DFT (PBEsol) predicts that cubic MnFeCoGa (No. 216) has a total magnetic moment per atom of 0.76 Bohr magnetons per atom. In the lab, it shows a saturation moment per atom of 0.8025 μB (5 K, SQUID magnetometry).

DFT (PBE) gives orthorhombic Mn₄NiP (No. 49) a total magnetic moment per atom of 0.00 Bohr magnetons per atom.